Compound & Space group & Functional & Theoretical bandgap energy [eV] & experiment \\
\hline
TaP & I4$_{1}$md & sX-LDA & 0.00 & band gap 0 eV (metallic, no gap) \\
AlVO4 & Fd-3m & MS2 & 3.23 & - \\